Calculated properties

Task: estimate the PBE result for cubic MoCoSi (space group F4̄3m).
Answer: volume 14.2 Å³/atom

Task: estimate the r2SCAN result for HfTiS4 (space group Cmmm).
Answer: volume 21.1 Å³/atom

Q: What does SevenNet-0 (machine-learned potential) give for orthorhombic ordered Mg₀.₇₅Cd₀.₂₅H₂ (space group Cmmm)?
A: The volume is 10.2 Å³/atom.

Q: What does vdW-DF give for tetragonal ScNbO₄ (space group I4₁/a)?
A: The volume is 11.6 Å³/atom.

Task: estimate the PBE+D3 result for zinc blende BeSe.
Answer: volume 17.1 Å³/atom

Q: What does PET-OMat-S (machine-learned potential) give for InGa5AsSb5 (space group Cm)?
A: The volume is 29.9 Å³/atom.

Q: What does rigid-ion Morse (force field) give for beta-cristobalite SiO₂ (space group I4̄2d) (remark: doubtful)?
A: The volume is 17.0 Å³/atom.
When SiO2 (P3221) is measured, the volume is 12.57 Å³/atom (diffraction).

Q: What does r2SCAN give for orthorhombic Sn₄Ge₂HfSiO₁₆ (space group Fmmm)?
A: The volume is 10.9 Å³/atom.

Task: estimate the PET-MAD-S 1.6 (machine-learned potential) result for MgTa2O6 (space group P42/mnm).
Answer: volume 11.4 Å³/atom
When it is measured, the volume is 11.38 Å³/atom (diffraction).

Q: What does r2SCAN give for cubic Nb₆GaGe (space group Pm3̄)?
A: The volume is 17.1 Å³/atom.

Task: estimate the CHGNet 0.3.0+D3(BJ) (machine-learned potential) result for trigonal ordered In₀.₅Ga₀.₅S (space group P3̄m1).
Answer: volume 23.3 Å³/atom

Task: estimate the r2SCAN result for zinc blende Si₀.₅Ge₀.₅.
Answer: volume 21.3 Å³/atom